Computed values

| compound | symmetry | case | expt. | functional | remark | ionization potential [eV] |
|---|---|---|---|---|---|---|
| phenacite-type Ge<sub>3</sub>N<sub>4</sub>(0001) surface | - | 7.7 Å film | - | PBE | - | 5.8 |
| rutile HfO<sub>2</sub>(001) surface | P4<sub>2</sub>/mnm, tetragonal | 8.0 Å film | - | HSE06@PBE | - | 6.5 |
| wurtzite GaP(11-20) surface | P6<sub>3</sub>mc, hexagonal | 9.6 Å film | GaP (F-43m): ionisation energy = 5.86 eV | rSCAN | - | 5.8 |
| Cd<sub>2</sub>SSe(11-20) surface | P3m1, trigonal | 8.6 Å film | - | r2SCAN+D4 | - | 6.3 |
| Cd<sub>3</sub>SSe<sub>2</sub>(100) surface | Imm2, orthorhombic | 8.6 Å film | - | PBE | - | 5.8 |
| Bi2Sb4Se6Te3 | - | S substituting for Se (next to 3 Sb) in a sheet, 1 in 12 | - | LDA | doubtful | 6.0 |
| MoSe<sub>4</sub>W | Pmma, orthorhombic | two-dimensional structure, 2 layers | - | PBE+D3(BJ) | - | 5.0 |
| GeSi<sub>2</sub>Sn(11-20) surface | P3m1, trigonal | 8.1 Å film, hydrogen-capped | - | LDA | - | 4.8 |
| C<sub>2</sub>K<sub>2</sub>Pt(11-20) surface | P-3m1, trigonal | 10.2 Å film | - | vdW-DF-C09 | - | 2.1 |
| rock-salt KCl | Fm-3m | (110) surface, 6.6 Å film | KCl (Fm-3m): ionisation energy = 8.72 eV (photoelectric threshold) | r2SCAN | - | 5.9 |
| GeSn2S3Se3 | Cm | sheet, 1 layer | - | r2SCAN+rVV10 | doubtful | 6.2 |
| F<sub>3</sub>ISn<sub>2</sub>(110) surface | Cmcm, orthorhombic | 4.1 Å film | - | PBEsol+D3 | - | 5.7 |
| GaN | - | thin film exposing the (110) face, about 8 Å thick, with In for the outermost Ga | - | PBE | - | 4.7 |
| In<sub>4</sub>SSe<sub>3</sub> | C2/m, monoclinic | two-dimensional structure, 2 layers | - | r2SCAN+D3(BJ) | - | 6.0 |
| cuprite (Cu<sub>2</sub>O) | - | (111)-oriented surface, 4.9 Å film | ionisation energy = 5.78 eV ((111) face, 90 K, 6 eV laser photoemission) | PBE+U+D3(BJ) | - | 5.0 |
| rutile GeO<sub>2</sub>(100) surface | - | 6.6 Å film | - | PBE | - | 8.4 |
| Cl<sub>3</sub>Sc | R-3, rhombohedral | two-dimensional structure, 4 layers | - | rVV10 | - | 8.1 |
| GeS<sub>2</sub> | P4<sub>2</sub>/nmc, tetragonal | two-dimensional structure, 1 layer | - | PBE+D3 | - | 5.7 |
| AlHOS | - | two-dimensional structure | - | HSE06@PBE | - | 6.4 |
| AlAs<sub>3</sub>In<sub>2</sub>(11-20) surface | P3m1, trigonal | 8.4 Å film | - | HSE06@PBE | - | 5.4 |
| antifluorite Li<sub>2</sub>S(111) surface | Fm-3m, cubic | 9.9 Å film | - | TPSS | - | 4.7 |
| cubic GeTe | Fm-3m | (100) surface, 6.0 Å film | - | r2SCAN | doubtful: the cells may differ in a second way, such as a distortion that only some of them made, so their differences needn't come from the stated change | 4.0 |
| zinc-blende BP | F-43m | (110) surface, 9.6 Å film | - | revPBE | - | 5.5 |
| Te<sub>2</sub>W | - | Se-on-Te substitution (Se<sub>Te</sub>) in a sheet, 1 in 24 | - | PBEsol | - | 4.8 |